crystal & symmetry & case & expt. & functional & result \\
\hline
Ba2Zn4Bi3P & C222 & - & - & GGA-PBEsol & min. optical phonon freq. at Γ (imag. as negative) 41.59 cm-1 \\
CrGe2 & I4/mmm & on the lattice of CrSi2 & - & LDA & min. optical phonon freq. at Γ (imag. as negative) 245.7 cm-1 \\
TiNbGa6 & P4/mmm & - & - & HSE06 & min. optical phonon freq. at Γ (imag. as negative) 91.70 cm-1 \\
Co3Si & Pm-3m & +1.5% biaxial strain in the (111) plane & - & SevenNet-l3i5 (machine-learned potential) & min. optical phonon freq. at Γ (imag. as negative) 149.3 cm-1 \\
CsYTe2 & R3m & - & - & PET-OMat-S+D3(BJ) (machine-learned potential) & min. optical phonon freq. at Γ (imag. as negative) 53.69 cm-1; κl,avg (300 K) 1.823 W m-1 K-1; phonon thermal conductivity κph in the plane normal to c at 300 K 2.043 W m-1 K-1; c-axis lattice thermal conductivity at 300 K 1.383 W m-1 K-1; average lattice thermal conductivity of the isotopically pure crystal at 300 K 1.829 W m-1 K-1 \\
Ti2VMoN2 & Imm2 & -2% uniaxial strain along [001] & - & GGA-PBEsol & min. optical phonon freq. at Γ (imag. as negative) 166.4 cm-1 \\
Ba2RhVO6 & Fm-3m & - & - & PET-MAD-S 1.6 (machine-learned potential) & min. optical phonon freq. at Γ (imag. as negative) 132.6 cm-1; κl,avg (300 K) 6.641 W m-1 K-1; average lattice thermal conductivity of the isotopically pure crystal at 300 K 6.658 W m-1 K-1 \\
AgReO4 (silver perrhenate) & I-4 & - & - & MACE-MPA-0 (machine-learned potential) & min. optical phonon freq. at Γ (imag. as negative) 56.35 cm-1 \\
RbCdYBr5Cl & P1 & - & - & GGA-PBEsol & min. optical phonon freq. at Γ (imag. as negative) 29.30 cm-1; relative permittivity εr (electronic contribution, averaged over directions) 3.116; long-wavelength refractive index n∞ averaged over polarisation directions 1.765 \\
YVO4 & I41/amd & +1% uniaxial strain along [001] & unstrained YVO4 (I41/amd): thermal conductivity 8.9 W/(m K) (in the basal plane, 295 K, quasi-one-dimensional flash method), thermal conductivity 12.1 W/(m K) (along c, 295 K, quasi-one-dimensional flash method) & r²SCAN & min. optical phonon freq. at Γ (imag. as negative) 95.14 cm-1; κl,avg (300 K) 8.042 W m-1 K-1; phonon thermal conductivity κph in the plane normal to c at 300 K 7.119 W m-1 K-1; c-axis lattice thermal conductivity at 300 K 9.889 W m-1 K-1; average lattice thermal conductivity of the isotopically pure crystal at 300 K 8.052 W m-1 K-1 \\
SrGeF6 (strontium hexafluorogermanate) & Fm-3m & - & - & GGA-PBEsol & min. optical phonon freq. at Γ (imag. as negative) -30.29 cm-1; relative permittivity εr (electronic contribution, averaged over directions) 1.866; long-wavelength refractive index n∞ averaged over polarisation directions 1.366; birefringence (ne − no) 0.000 \\
ZnNbF6 & P312 & - & - & MACE-MPA-0 (machine-learned potential) & min. optical phonon freq. at Γ (imag. as negative) 99.15 cm-1 \\